DFT results

According to r²SCAN+U, monoclinic sodium iron oxide (Na₄FeO₃) (Cc) has an rms displacement of Na along the a axis at 298 K of 0.130 Å, a u_rms(Na) along b at 298 K of 0.120 Å, an rms thermal displacement of Na atoms parallel to c at 298 K of 0.129 Å, an rms displacement of Fe along the a axis at 298 K of 0.093 Å, a u_rms(Fe) along b at 298 K of 0.100 Å and an rms thermal displacement of Fe atoms parallel to c at 298 K of 0.098 Å. According to r²SCAN, half-Heusler DyNiSb has a high-frequency edge of the phonon DOS of 189 cm^-1, a frequency of the highest longitudinal optical (LO) mode at the Γ point of 189 cm^-1, a first moment of the normalized phonon density of states of 139 cm^-1, a TD derived from the average phonon frequency of 266 K, a largest gap in the phonon spectrum of 0 cm^-1 and a vibrational energy at 0 K of 25.8 meV atom⁻¹. At the r²SCAN level, La2GaN3 (C2/c) shows a root-mean-square displacement of La along one axis at 0 K of 0.034 Å, a root-mean-square displacement of Ga along one axis at 0 K of 0.036 Å and a root-mean-square displacement of N along one axis at 0 K of 0.061 Å. At the r²SCAN level, cubic rubidium bismuth oxide (Rb₃BiO₃) (P2₁3) shows a root-mean-square displacement of Rb along one axis at 298 K of 0.151 Å, a root-mean-square displacement of Bi along one axis at 298 K of 0.131 Å and a root-mean-square displacement of O along one axis at 298 K of 0.158 Å. At the r²SCAN level, cristobalite SiO₂ (P4₁2₁2) shows a directionally averaged high-frequency permittivity of 2.20, an orientationally averaged static dielectric constant ε(0) of 3.9, a mean polar optical phonon energy of 104 meV and an average phonon energy of 70 meV. Measurements on it find an electronic permittivity of 2.2 (along c) and a static permittivity of 3.81 (cristobalite, ceramic, microwave frequency). According to HSE06 with spin–orbit coupling, cubic Ti-Be compound TiBe (Pm3̄m) has an undoped Seebeck coefficient at room temperature of 25 uV/K, an undoped Seebeck coefficient at 600 K of 38 uV/K and an undoped Seebeck coefficient at 900 K of 31 uV/K. At the r²SCAN level, monoclinic InP₃O₉ (Cc) shows a peak electromechanical coupling k² of the shear thickness mode of 2.7 %, a maximum effective transverse piezoelectric coefficient e31,f of 0.28 C/m² and a (e31,f²/ε)_max of 1.5 GPa. According to r²SCAN with spin–orbit coupling, mobile holes (h⁺) in tetragonal strontium calcium selenide (Sr₃CaSe₄) (P4/mmm) has a Seebeck coefficient S at T = 900 K and doping concentration 1e+18 cm⁻³ of 654 uV/K, a Seebeck coefficient S at T = 900 K and doping concentration 1e+19 cm⁻³ of 456 uV/K, a Seebeck coefficient S at T = 900 K and doping concentration 1e+20 cm⁻³ of 264 uV/K and a Seebeck coefficient S at T = 900 K and doping concentration 1e+21 cm⁻³ of 113 uV/K.